Within PBE, Fe5Co3 (space group Cmmm) is found to have an a-axis lattice constant of 5.673 angstrom, a b lattice parameter of 8.026 angstrom, a c lattice constant of 4.035 angstrom, a theoretical density of 8.244 g/cm^3 and a mean nearest-neighbor separation of 2.457 angstrom.

Within SevenNet-l3i5 (machine-learned potential), pyrite-type RuS2 (space group Pa-3) is found to have a wavenumber of the lowest-lying optical phonon at the Brillouin zone centre (negative if imaginary) of 125.4 cm-1.

spinel cadmium aluminate (+1.6% [001] uniaxial strain, lateral dimensions fixed) was studied in PBEsol, where its static dielectric constant ε_0 equals 10.

In experiments on unstrained BN (phase not stated), the static permittivity is 7.1 (298 K, from infrared measurement). Within r²SCAN, w-BN (space group P63mc) (+3% uniaxial strain along [0001], other dimensions held) is found to have a static dielectric constant ε_0 of 7.

Experimentally, unstrained Cu2ZnSnSe4 (I-42m) has a volume of 22.93 Å³/atom (diffraction). kesterite-type CZTSe (-3% uniaxial strain parallel to [001]) was studied in PBE, where its volume equals 24 A^3/atom.

Within rev-vdW-DF2, B₄N₃P (space group P6̄m2) (remark: doubtful: the gap is so narrow that the bands may be inverted) is found to have a CBM effective mass of 0.05 m₀.

Within BLYP, KLiH₂S₂ (space group P4̄m2) (under 8 GPa pressure) is found to have a computed E_g of 2.3 eV.

Within BLYP, GeSi₂O₆ (space group C222) (under 4 GPa pressure) is found to have a volume of 15 A^3/atom.

PbHgSeTe (space group P3m1) was studied in MACE-MPA-0 (machine-learned potential), where its volume equals 39 A^3/atom.

fluorite-type strontium fluoride (-0.8% (110) biaxial strain) was studied in PBE+D3(BJ) (remark: doubtful), where its directionally averaged hole effective mass (harmonic mean) equals 2.132 m₀.

Within r²SCAN+D3(BJ), Ga₃P₂As (space group P3m1) is found to have a volume of 21 A^3/atom.

As measured, Cu (Fm-3m) has a bulk modulus of 140 GPa (293 K, soft). copper was studied in PET-MAD-S 1.6 (machine-learned potential), where its incompressibility equals 132 GPa.

2H-WSe2 (space group P63/mmc) was studied in rVV10, where its wavenumber of the lowest-lying optical phonon at the Brillouin zone centre (negative if imaginary) equals 20.57 cm-1.

lithium tantalate (space group R3̄c) (under 8 GPa pressure) was studied in r²SCAN, where its directionally averaged hole effective mass (harmonic mean) equals 0.733 m₀.

Within TPSS, Hf₃MoN₄ (space group Imm2) is found to have a D(E) averaged from about 0.2 eV below to about 0.2 eV above E_F of 0.349 states/eV per atom.

MgCdHf₂O₆ (space group R3) (+1.12% [0001]/[112̄0] shear strain) was studied in PBE0@PBE, where its computed lowest direct bandgap equals 6.139 eV.

Y2Bi2AsCl (space group P3m1) (on the lattice of Y2Bi2PCl) was studied in r²SCAN+rVV10, where its computed E_g equals 0.0 eV.

Cs₂AgAlBr₆ (space group Fm3̄m) was studied in PBE, where its theoretical density equals 4.460 g/cm^3, its mean nearest-neighbor separation equals 2.856 angstrom, its a-axis lattice constant equals 10.94 angstrom and its ⟨d_NN⟩ (Al site, 6-fold coordination) equals 2.558 angstrom.

Within HSE06@PBE, Li₆NBr₃ (space group Fm3̄m) (under 4 GPa pressure) is found to have a computed lowest direct bandgap of 3.795 eV.

SnGe₆Pb (space group P3m1) (+1.5% (0001) biaxial strain) was studied in LDA, where its a-axis lattice constant equals 4.205 angstrom, its c lattice constant equals 13.62 angstrom, its theoretical density equals 6.063 g/cm^3, its mean nearest-neighbor separation equals 2.520 angstrom, its minimum distance from Sn to its nearest neighbors equals 2.595 angstrom and its longest Sn bond length in the first coordination shell equals 2.646 angstrom.

Within r²SCAN, a sheet of stannous sulfate is found to have an electron affinity (EA) of 3.5 eV.

Within r²SCAN, TiVSi₄ (space group F222) (under 1.5 GPa pressure) is found to have a volume of 13 A^3/atom.

As measured, unstrained MoS2 (P63/mmc) has a highest zone-centre phonon of 470 cm⁻¹ (300 K, infrared reflectivity). 3R-molybdenum disulfide (space group R3m) ((0001) plane strained biaxially by -3%, remaining dimensions unchanged) was studied in PBE+D3(BJ) (remark: without LO-TO splitting), where its ω_max(Γ) equals 476 cm-1.

In₂PAs (space group P4̄m2) (+3% uniaxial strain parallel to [001]) was studied in GFN1-xTB (tight binding) (remark: without LO-TO splitting), where its ω_max(Γ) equals 322 cm-1.